Calculated properties

r2SCAN+rVV10 predicts that thiourea phase V (CH4N2S) has a first-order pressure coefficient of the electronic gap of -117 meV/GPa, a calculated band-gap deformation potential dE_g/d ln V of 1.42 eV, a calculated logarithmic volume derivative of the minimum direct bandgap of 1.17 eV and a B of 12.1 GPa. Measurements on it find a bulk modulus of 7.68 GPa (at 273 K, from ultrasonic elastic constants, on a single crystal).
r2SCAN predicts that orthorhombic Ca3PbPt3Tl2 in Amm2, orthorhombic has a Ca 3d contribution to N(E_F) in states per eV per Ca atom of 0.24, a Pt 5d contribution to N(E_F) in states per eV per Pt atom of 0.20, a Tl 6s contribution to N(E_F) in states per eV per Tl atom of 0.045, a Tl 6p contribution to N(E_F) in states per eV per Tl atom of 0.56, a Pb 6s contribution to N(E_F) in states per eV per Pb atom of 0.041 and a Pb 6p contribution to N(E_F) in states per eV per Pb atom of 0.62.
r2SCAN predicts that orthorhombic Ir3Mg2V in Cmmm, orthorhombic (remark: metallic, and in good metals electrons carry most of the heat) has a B/G ratio of 1.80, a longitudinal elastic wave velocity (v_l) of 5.02 km s⁻¹, a v_t of 2.83 km s⁻¹, an average sound velocity of 3.15 km s⁻¹, a Debye temperature of 387 K and a minimum lattice thermal conductivity of 1.0 W/(m·K).
r2SCAN+U gives Rb2Cu3F8 in C2/m a depth of the other spin channel's band edge below the valence band maximum of 0.00 eV and an opposite-spin conduction band edge above the CBM of 2.34 eV.
r2SCAN predicts that rhombohedral B2Ba3Rh7 in R-3m, rhombohedral has a CIE 1976 lightness of 77, a CIELAB a* (+ red, − green) of 2, a b* of 6 and a chroma in the CIE L*a*b* colour space of 7.
r2SCAN gives orthorhombic Ag2Au2Sr7 in Imm2, orthorhombic a per-atom electron population of the occupied Ag(4d) states of 9.9, a centroid of the occupied Ag 4d PDOS (E_F = 0) of -5.02 eV, a per-atom electron population of the occupied Au(5d) states of 9.9 and a centroid of the occupied Au 5d PDOS (E_F = 0) of -4.65 eV.
r2SCAN predicts that tetragonal GeMoSc in P4/nmm, tetragonal (remark: elastically unstable) has a ρ of 6.69 g/cc.
r2SCAN+rVV10 predicts that Ag3Co(NH3)2(CN)6 in C2/c has an average Bader charge of Ag of 0.63 e, an average Bader charge of Co of 1.01 e, an average Bader charge of C of 0.90 e, an average Bader charge of N of -1.36 e and an average Bader charge of H of 0.44 e.
r2SCAN shifted to the HSE06 gap+SOC predicts that tetragonal Al2BiTe4 in P4/nnc, tetragonal has a calculated energy difference ΔE (absorption onset minus band gap) of 0.18 eV, an absorption threshold for vertical transitions at α = 10 μm⁻¹ of 1.72 eV, an α at 589 nm (direct transitions only) of 17 per μm and an ideal solar cell efficiency for a 0.5 μm thick absorber with direct absorption only of 26.4 %.
r2SCAN predicts that ZrVPt6 in P4/mmm has a vanadium electric field gradient (V_zz) of 0.58 ×10²¹ V/m², an EFG asymmetry (V) of 0.00, an abs(C_Q) for V of 0.731 MHz and a maximum vanadium nuclear quadrupole resonance (NQR) frequency of 0.157 MHz.
r2SCAN gives tetragonal Ce3ClGa4 in I4/mcm, tetragonal a ρλ along the worst axis of 37.1 ×10⁻¹⁶ Ω m² and a transport spin polarisation of -29 %.
r2SCAN predicts that orthorhombic Co2Hf3Sc in Pmc21, orthorhombic has a reflectivity (450 nm) of 50 %, a reflectivity (550 nm) of 49 %, a reflectivity (633 nm) of 52 % and a reflectivity (650 nm) of 52 %.
r2SCAN gives monoclinic Ni8Rh2Ru in C2/m, monoclinic an average QTAIM atomic volume of Ni of 10.6 Å^3, an average QTAIM atomic volume of Ru of 14.0 Å^3 and an average QTAIM atomic volume of Rh of 14.5 Å^3.
r2SCAN predicts that MgPd6Ga in Cmmm has a mean imaginary part of the interband dielectric function from 800 to 2500 nm of 40.
r2SCAN gives Ag2SeO3 in P21/c a selenium electric field gradient (V_zz) of -32.7 ×10²¹ V/m² and an EFG asymmetry (Se) of 0.03.
r2SCAN gives Mg3IrAg in Cmcm a DOS at the Fermi level of 0.34 per eV per atom.